## CdI2-type SnSe$_2$, +3.38% shear strain between [11-20] and [0001]
HSE06+D3 results
remark: doubtful: the k-points may have missed a band edge, or a crossing of bands
calculated VBM–CBM gap: 1.46 eV
observed: unstrained SnSe2 (trigonal, P-3m1): band gap 0.97 eV

## tetragonal ZrPdAg (P4/nmm)
HSE06 hybrid DFT results
calculated VBM–CBM gap: 0.00 eV

## tetragonal InB$_3$Sb$_4$ (P$\bar{4}$m2)
DFT (PBEsol) results
remark: without LO-TO splitting
maximum zone-center phonon frequency (no LO-TO splitting): 572 cm⁻¹

## Mg2Si (Fm-3m), at 6 GPa
r2SCAN meta-GGA results
volume per atom: 19.4 Å^3/atom
observed: Mg2Si (Fm-3m) at ambient pressure: volume 21.22 Å³/atom (diffraction)

## ilmenite NaNbO$_3$, +2% biaxial strain in the (0001) plane, other dimensions held
BLYP results
calculated VBM–CBM gap: 4.02 eV
observed: unstrained NaNbO3 (Pbcm): band gap 3.4 eV (approximate typical value)

## tetragonal BaAu$_5$Zn (I$\bar{4}$m2)
HSE12s+SOC results
remark: doubtful
N(E) within ~0.2 eV of E$_F$: 0.374 states/eV per atom

## Na2ZnSnSTe3 (Cm)
DFT (PBEsol) results
lattice constant a: 8.285 angstrom
lattice parameter b: 8.662 angstrom
c lattice constant: 8.218 angstrom
theoretical density: 4.158 g/cm^3
average nearest-neighbour interatomic distance: 2.567 angstrom
conventional unit cell angle β: 119.1 deg

## rhombohedral LiCa$_2$AgI$_6$ (R3)
DFT (PBEsol) results
polycrystalline shear modulus in the Voigt-Reuss-Hill approximation: 7.86 GPa
Hill-averaged Young's modulus: 21.20 GPa
C11: 32.58 GPa
C12: 17.71 GPa
C13: 18.69 GPa

## Sc2B2O4SeS (Cm), on the lattice of Y2B2O4SeS
r2SCAN meta-GGA results
average nearest-neighbour interatomic distance: 1.765 angstrom
average distance from the Sc site to the atoms in its nearest-neighbour shell: 2.612 angstrom

## trigonal Ba$_5$Ta$_4$O$_{15}$ (P$\bar{3}$m1), -0.8% uniaxial strain along [1-100]
PET-OMat-S (machine-learned potential) results
volume per atom: 14.8 Å^3/atom
observed: unstrained Ba5Ta4O15 (P-3m1): volume 14.23 Å³/atom (diffraction)

## orthorhombic Cs$_4$H$_3$Br (Pmmm)
r2SCAN meta-GGA results
E$_f$: -0.70 eV per atom

## Ag2HgGeS3Te (Cm), +1.5% biaxial strain in the (001) plane
optPBE-vdW results
lowest ω$_{opt}$(Γ) (< 0 if imaginary): 12.93 cm⁻¹

## hexagonal Ti$_2$Sn (P$\bar{6}$2m)
r2SCAN meta-GGA results
N(E) within ~0.2 eV of E$_F$: 1.129 states/eV per atom
polarization-averaged intraband plasma energy: 2.166 eV
basal-plane Drude plasma energy ħω_p: 2.271 eV
ħω_p,c: 1.939 eV
direction-averaged resistivity scaling figure of merit (ρ$_{0λ}$): 20.32 10⁻¹⁶ Ω m²
in-plane ρ$_0$ × λ (⊥ c): 19.07 10⁻¹⁶ Ω m²

## tetragonal ordered Sc$_2$Hf$_{0.5}$Zr$_{0.5}$In (I4/mmm)
DFT (PBEsol) results
volume per atom: 22.1 Å^3/atom

## orthorhombic Ag$_2$FeVS$_4$ (Amm2), on the lattice of Ag2FeSnS4
vdW-DF-C09 results
maximum site-projected spin moment: 3.167 μB

## Hg₃AsClI₂ (Pm, no. 6)
B3PW91 results
calculated VBM–CBM gap: 1.30 eV

## rhombohedral ordered MoS$_{0.5}$Se$_{0.5}$Te (R3m), +2.4% biaxial strain in the (0001) plane
r2SCAN+rVV10 results
⟨σ$_∥$⟩ (tension positive): 4.337 GPa

## orthorhombic Hf$_2$NiAl (Pmm2)
HSE06 hybrid DFT results
volume per atom: 17.6 Å^3/atom

## hexagonal LaPtZn (P$\bar{6}$m2)
r2SCAN meta-GGA results
theoretical density: 9.844 g/cm^3
average nearest-neighbour interatomic distance: 2.785 angstrom
lattice constant a: 4.434 angstrom
c lattice constant: 3.956 angstrom
mean distance d$_{avg}$ of the 3 nearest atoms from the Pt site: 2.560 angstrom

## tetragonal Y$_2$NiGa (P4/mmm)
HISS results
calculated VBM–CBM gap: 0.00 eV

## GeSiO4 (Cmmm), +1.6% biaxial strain in the (010) plane, other dimensions held
vdW-DF2 results
strain energy: 8.941 meV atom⁻¹
⟨σ$_∥$⟩ (tension positive): 9.719 GPa

## GeBi4Te7 (P-3m1)
LDA (VWN) results
calculated VBM–CBM gap: 0.49 eV
observed: band gap 0.22 eV (0 K, intrinsic conductivity against temperature)

## orthorhombic Mg$_2$CdNi$_3$Zn$_2$ (Immm), on the lattice of Mg2CdPd3Zn2
SevenNet-0 (machine-learned potential) results
remark: without LO-TO splitting
maximum zone-center phonon frequency (no LO-TO splitting): 221 cm⁻¹

## orthorhombic GeO (Imm2), at 2 GPa
rVV10 results
remark: without LO-TO splitting
maximum zone-center phonon frequency (no LO-TO splitting): 534 cm⁻¹